Simulation summary

MgBe(SO4)2 (space group C2)
functional: GW (G0W0@r²SCAN)
calculated band gap: 10.11 eV

sulvanite-type copper tantalum selenide
functional: r²SCAN+rVV10
calculated band gap: 1.74 eV
experimental value: band gap = 2.36 eV (powder, optical measurement)

RaBaSiS4 (space group Pnma)
functional: DD-RSH-CAM with spin-orbit coupling
calculated band gap: 5.04 eV

lithium teflate (space group C2/m)
functional: DD-r²SCANH with spin-orbit coupling
calculated band gap: 8.48 eV